DFT results

potassium bismuth niobium oxide K2BiNbO6 [Fm-3m], at 2 GPa by PBE => mean electron mass 0.25 m_e
lanthanum lutetium sulfide LaLuS3 [P3m1] by PBE => mean electron mass 0.59 m_e
Mn2FePt9 [P4/mmm] by SevenNet-0 (machine-learned potential) => lowest optical phonon at the zone centre (negative if imaginary) 44.83 cm⁻¹
Au4Ga7Al [Amm2] by rSCAN => density of states within about 0.4 eV of the Fermi level 0.272 states/eV per atom
PdO2 [P42/mnm], at 8 GPa by PW91 => volume 10.7 Å³/atom
BeSc2P2S [P-6m2] by PBE => mean electron mass 0.62 m_e
lanthanum aluminum oxide LaAlO3 [P3m1] by revPBE (remark: doubtful: it includes the strain energy of another functional's geometry) => energy of formation -2.53 eV/atom; vs expt.: LaAlO3 (perovskite, R-3c): formation enthalpy -1801.6 kJ/mol (298 K)
ScGe2SbTe5 [P3m1], -2.4% biaxial strain in the (0001) plane by LDA => energy relative to the unstrained cell 9.810 meV/atom, mean in-plane stress, positive in tension -2.401 GPa
ordered Ga0.75Al0.25As [P3m1] by PBEsol (remark: without LO-TO splitting) => top optical phonon 364 cm-1
Pb3PSb [P2], P2 order by rSCAN (remark: doubtful: it includes the strain energy of another functional's geometry) => energy of formation 0.16 eV/atom
collapsed tetragonal CaFe2As2 [I4/mmm] by AM05 => energy of formation -0.53 eV/atom
MoSeTe, sheet by LDA (remark: doubtful) => ionization energy 5.77 eV
palladium platinum germanide PdPtGe2 [Pmc21] by AM05 (remark: doubtful: it includes the strain energy of another functional's geometry) => energy of formation -0.51 eV/atom
Na2SnTeO6 [R-3] by PET-OMat-S+D3(BJ) (machine-learned potential) (remark: without LO-TO splitting) => top optical phonon 773 cm-1
SnTiSe4 [P-3m1], on the lattice of SnGeSe4 by r²SCAN+D3(BJ) => mean distance to the nearest neighbour 2.636 Å, mean distance from the Ti site to its 6 nearest neighbours 2.589 Å
ordered Ga0.5Al1.5O3 [Cm] by WC => mean electron mass 0.34 m_e
potassium strontium tin chloride K2SrSnCl6 [P4/mmm] by PBE => energy of formation -1.81 eV/atom
AgInTe2 [P3m1] by PET-OMat-S (machine-learned potential) => volume 35.3 Å³/atom; vs expt.: AgInTe2 (I-42d): volume 33.02 Å³/atom (diffraction)
CdI2-type FeBr2 [P-3m1], -2% uniaxial strain along [11-20] by r²SCAN+rVV10 => density of states within about 0.2 eV of the Fermi level 0.787 states/eV per atom, mean Fermi velocity 1.603 10⁵ m/s, spin polarisation near the Fermi level -100 %, largest spin moment on one atom 3.573 μB; vs expt.: unstrained FeBr2 (P-3m1): ordered moment 3.9 μB (for Fe)
Sc4GeTe7 [P-3m1] by rev-vdW-DF2 => hole mass (harmonic mean over directions) 0.393 m_e
intermetallic Mn2PtPd [Pmmm] by SevenNet-0 (machine-learned potential) (remark: not the ground state) => volume 15.2 Å³/atom
potassium lithium tantalum oxide KLiTa2O6 [C2] by SevenNet-0 (machine-learned potential) => energy of formation -2.66 eV/atom
GeAs2STe3, sheet by LDA => lattice constant a 3.906 Å, mean distance to the nearest neighbour 2.715 Å, height between the outermost atoms 9.773 Å
nickel aluminum carbide Ni9Al3C [P4/mmm] by MACE-MPA-0 (machine-learned potential) => energy of formation -0.37 eV/atom
TiNbRu4Al2 [P4/mmm] by PET-OMat-S (machine-learned potential) (remark: without LO-TO splitting) => top optical phonon 351 cm-1
Mn3Co6Ga2Si [I4/mmm], -0.5% biaxial strain in the (001) plane by MACE-MPA-0 (machine-learned potential) => volume 11.5 Å³/atom
orthorhombic MnP, -1.5% uniaxial strain along [010] by PET-OMat-S (machine-learned potential) => volume 12.0 Å³/atom; vs expt.: unstrained MnP (Pnma): volume 12.34 Å³/atom (diffraction)
PbSiGe2 [P3m1] by PET-MAD-S 1.6 (machine-learned potential) (remark: without LO-TO splitting) => top optical phonon 384 cm-1
ruthenium boride RuB2 [Pmmn], -0.8% uniaxial strain along [100] by PET-MAD-S 1.6 (machine-learned potential) => energy relative to the unstrained cell 0.702 meV/atom, uniaxial stress, positive in tension -3.204 GPa
ordered PbS0.5Se0.5 [P4/nmm], started as P4/nmm by rev-vdW-DF2 => lattice constant a 4.290 Å, lattice constant c 12.16 Å, density 7.800 g/cm³, mean distance to the nearest neighbour 2.989 Å, shortest distance from Pb to another atom 2.962 Å
intermetallic EuCaBi [I4/mmm] by SevenNet-0 (machine-learned potential) => energy of formation -0.77 eV/atom
indium gallium nitride In2GaN3 [Cm] by PBE => bulk modulus 134 GPa